Simulation summary

ordered Mg0.5Zn0.5O (R3m), under 6 GPa by GGA-PBE => change in volume -4.367 %
ordered SnS1.5Se0.5 (Cm), P3m1 ordering by PET-OMAD-S+D3(BJ) (machine-learned potential) => energy relative to the P2/m order 1.872 meV/atom
CsBaBr3 (Pnma), keeping the CsPbBr3 lattice by DFT-LDA => hole mass (harmonic mean over directions) 2.101 m_e
ZrTa8AlC6 (P-6m2), -0.8% biaxial strain in the (0001) plane by GGA-PBEsol => density of states within about 0.4 eV of the Fermi level 0.379 states/eV per atom, energy relative to the unstrained cell 2.823 meV/atom, mean in-plane stress, positive in tension -4.343 GPa
ordered W0.5Mo0.5Si2 (C2/m), -1% [100] uniaxial strain by GGA-PBEsol => lattice constant a 8.373 Å, lattice constant b 3.207 Å, lattice constant c 6.398 Å, density 8.174 g/cm³, mean distance to the nearest neighbour 2.579 Å, shortest distance from W to its first shell of neighbours 2.598 Å
Ti4CN3 (Cmmm), ε_biax = -1% in the (100) plane by PW91 => computed band gap 0.00 eV
tantalum (Im-3m) by r2SCAN meta-GGA => volume 18.1 Å³ per atom [expt.: volume 18.06 Å³/atom (diffraction)]
hexagonal boron nitride by DFT-LDA (remark: without LO-TO splitting) => highest zone-center phonon frequency 1398 cm⁻¹ [expt.: highest zone-centre phonon 1366 cm⁻¹ (hexagonal, AA' stacking, Raman spectroscopy)]
ordered Sb2S1.5Te1.5, ultrathin sheet, strained +1% along both in-plane axes by GGA-PBE (remark: doubtful) => electron affinity 5.11 eV
PdB3P3 (Amm2) by GGA-PBE => density of states within about 0.2 eV of the Fermi level 0.129 states/eV per atom
hafnium silicate (F-43m) by GGA-PBE (remark: doubtful) => volume 23.3 Å³ per atom [expt.: HfSiO4 (I41/amd): volume 10.73 Å³/atom (diffraction)]
D019 Fe3Sn (P6_3/mmc), ↑↓↑↓ spin stacking of (0001) planes by GGA-PBEsol (remark: doubtful: it includes the strain energy of another functional's geometry) => energy relative to the ferromagnetic start 158.5 meV per Fe atom
rock-salt sodium bromide (Fm-3m) by GGA-PBEsol => mean electron effective mass 0.31 electron masses
Li5SbO5 (C2/m), +3% uniaxial strain along [001], other dimensions held by GLLB-SC (remark: doubtful) => hole mass (harmonic mean over directions) 1.753 m_e
KNa4AgSb2 (R-3m) by HSE03 => computed smallest direct gap 1.425 eV
HfSSe (P3m1) by HSE06@PBE => computed smallest direct gap 1.981 eV
CSi2 (Cm) by GGA-PBEsol => formation energy 0.25 eV per atom
ordered AlAs0.5Sb0.5 (P3m1) by MACE-MPA-0 (machine-learned potential) => shear modulus (Hill average) 27.82 GPa, Young's modulus (Hill average) 72.57 GPa, elastic constant C11 96.77 GPa, elastic constant C12 43.61 GPa, elastic constant C13 39.32 GPa, elastic constant C33 119.8 GPa
potassium hexaiodorhenate (Fm-3m) by r2SCAN meta-GGA (remark: not the ground state) => net magnetic moment 0.33 μB per atom
TiWO4 (Cmmm) by revPBE => computed band gap 0.00 eV
Mg4Te3S (Cm) by r2SCAN meta-GGA => computed band gap 2.45 eV
Ge7C (P3m1), +1.6% biaxial strain in the (0001) plane by r2SCAN meta-GGA => volume 20.7 Å³ per atom
SnBi (I-4m2), under biaxial strain of +3.6% in the (100) plane, other dimensions fixed by PET-OMat-S (machine-learned potential) => energy relative to the unstrained cell 22.07 meV/atom, mean in-plane stress, positive in tension 2.861 GPa
NbMoN2I2 (P-6m2) by PBE+D3(BJ) => volume 16.9 Å³ per atom
InGaAlAs3 (P3m1), keeping the InGaAlP3 lattice by HSE06 hybrid DFT => computed band gap 1.41 eV
ordered Ge0.5Si0.5S2 (I-4), +3% [001] uniaxial strain by GW (G0W0@PBE) => computed band gap 3.75 eV
ordered AlP0.5As0.5 (P3m1) by GGA-PBEsol => volume 21.6 Å³ per atom
SrPbCrNbO6 (F-43m), -2.25% biaxial strain in the (001) plane, other dimensions held by GGA-PBE => largest spin moment on one atom 2.207 μB, energy relative to the unstrained cell 17.50 meV/atom, mean in-plane stress, positive in tension -10.31 GPa
ordered Mg0.5Hg0.25Zn0.25S (Cm) by PET-OMat-S (machine-learned potential) => formation energy -0.93 eV per atom
C15 ZrV2 (Fd-3m), +1% biaxial strain in the (110) plane, other dimensions held by SevenNet-l3i5 (machine-learned potential) => energy relative to the unstrained cell 2.765 meV/atom, mean in-plane stress, positive in tension 2.595 GPa
FeNiB2 (Amm2) by GGA-PBE => net magnetic moment 0.29 μB per atom
ZrMoS4 (P-6m2), +0.8% [0001] uniaxial strain by PBE+D3(BJ) => lattice constant a 3.335 Å, lattice constant c 12.12 Å, density 4.488 g/cm³, mean distance to the nearest neighbour 2.485 Å, shortest distance from Zr to its first shell of neighbours 2.525 Å, longest distance from Zr to its first shell of neighbours 2.525 Å